{"compound": "Ag3TaTe4", "space_group": "P-43m", "method": "r²SCAN", "net moment [μB/atom]": 0.0}
{"compound": "Rb2CeMnO4", "space_group": "P2/m", "method": "r2SCAN+U", "calculated band gap [eV]": 1.6}
{"compound": "MnSO4", "space_group": "Cmcm", "method": "r2SCAN+U", "volume [Å³/atom]": 12, "experimental value": "volume = 12.09 Å³/atom (diffraction)"}
{"compound": "(103)-oriented Ag1 Hf2 surface", "space_group": "I4/mcm, #140", "method": "r2SCAN+rVV10", "work function [eV]": 3.7}